With the study of a defect (r2SCAN, against HSE06's band edges), we obtain for an Al interstitial defect in γ-Mg$_{2}$GeO$_{4}$ a defect's formation energy in mid-gap, under the growth that favours it of 3.98 eV and an interstitial's formation energy in mid-gap, from its element of 0.12 eV.
With HSE06 with spin-orbit coupling where it matters, averaged at 300 K, over all directions, we obtain for AlGeTe (R$\bar{3}$m, rhombohedral) (carriers: holes) a mean hole mass in HSE06 of 0.32 mₑ.
With DFT (r2SCAN), we obtain for a neutral O vacancy in Y$_{3}$InO$_{6}$ (yttrium indium oxide) (Ia$\bar{3}$, cubic) a change of the net moment by a vacancy of 0.00 μB.
Calculations on a neutral N vacancy in Hf$_{3}$ZnN (hafnium zinc nitride) (Cmcm, orthorhombic) with DFT (r2SCAN) yield a change of the net moment by a vacancy of 0.00 μB.
Calculations on the (001) surface of SrTi$_{2}$Bi$_{2}$O (strontium titanium bismuth oxide) (P4/mmm, tetragonal) with DFT (r2SCAN) yield a surface energy of 0.46 J/m2.
With r2SCAN+rVV10, we obtain for the (101) surface of Ag$_{2}$BeSnTe$_{4}$ (silver beryllium tin telluride) (I$\bar{4}$, tetragonal) a surface energy of 0.43 J/m2.
Calculations on delafossite CuRhO$_{2}$ (R$\bar{3}$m, rhombohedral) with DD-RSH-CAM with spin-orbit coupling yield a theoretical band gap of 2.61 eV. As measured, CuRhO2 (R-3m) has an optical gap of 1.9 eV (roughly, at an unstated temperature, by diffuse reflectance, on a powder).
Calculations on columbite-type NiNb$_{2}$O$_{6}$ with r2SCAN+U yield a density of 5.61 g/cm³ and an energy above competing phases of -41 meV/atom.
Calculations on Li2IrO3 (C2/c) (no spin) with DFT (r2SCAN) yield a volume of 8.8 Å³/atom.
With DFT (r2SCAN), we obtain for the (110) surface of Heusler Ni2TiGa (Fm-3m) (no spin) a surface energy of 1.86 J/m2.
Calculations on the (011) surface of Sr$_{3}$Zn$_{4}$Ge$_{4}$ (strontium zinc germanide) (Immm, orthorhombic) with r2SCAN+rVV10 yield a surface energy of 1.02 J/m2.
With DFT (r2SCAN), we obtain for Ag16ZnGa6B8PoS32 (I-4) an energy of formation of -0.42 eV/atom.
Calculations on Ti$_{3}$Si$_{2}$ (titanium silicide) (P4/mbm, tetragonal) with r2SCAN+rVV10 yield an energy of formation of -0.81 eV/atom.
With DFT (r2SCAN), we obtain for Ti$_{3}$TaN$_{2}$ (titanium tantalum nitride) (P2$_{1}$/m, monoclinic) a volume of 12.5 Å³/atom.
Calculations on the (10$\bar{1}$4) surface of CeZnGe (cerium zinc germanide) (P6$_{3}$/mmc, hexagonal) with RPBE (remark: on (10−14), with the saddle 0.99 eV below the gas) yield a barrier to splitting gaseous CO2 in RPBE of 0.00 eV.
Calculations on Hf2TiSi2 (P4/mbm) with DFT (r2SCAN) yield a shear modulus of 108 GPa and a Young's modulus of 261 GPa.
Calculations on Ag$_{2}$SiTe$_{3}$ (Cc, monoclinic) with r2SCAN+rVV10 yield a volume of 28.1 Å³/atom.
Calculations on Mg3ZnS4 (Pmn21) with G0W0 with spin-orbit coupling yield a theoretical band gap of 5.05 eV.
With r2SCAN with independent particles and HSE06's gap, at long wavelengths, we obtain for TlAg$_{15}$Ga$_{16}$Se$_{24}$S$_{8}$ (P1, triclinic) (gap: HSE06, wavelength: 589, thickness: 500) a long-wave refractive index by independent particles of 2.64 and a long-wave birefringence by independent particles of 0.076.
Calculations on LaPt$_{5}$Ge$_{3}$ (lanthanum platinum germanide) (Cmc2$_{1}$, orthorhombic) with DFT-PBEsol yield a density of 13.58 g/cm³ and a states at Fermi level of 0.31 per eV per atom.
With DFT (r2SCAN), we obtain for β-Zn$_{3}$(PO$_{4}$)$_{2}$ a density of 4.23 g/cm³, an energy above competing phases of 9 meV/atom and a cohesive energy of 4.73 eV/atom. Experiment gives Zn3(PO4)2 (phase not stated) a density of 3.83 g/cm³.
With DFT (r2SCAN), we obtain for the (11-20) surface of Nb7Zn6 (R-3m) a work function of 4.53 eV.
Calculations on LiBaN (lithium barium nitride) (Pnma, orthorhombic) with DFT (r2SCAN) yield a shear modulus of 11 GPa and a Young's modulus of 31 GPa.
With DFT (r2SCAN), we obtain for Lu$_{8}$CoGe$_{3}$O$_{20}$ (P1, triclinic) a largest atomic moment of 2.95 μB, a magnetisation of 0.00 T and a lead of parallel spins over the best other order of -3 meV per magnetic atom.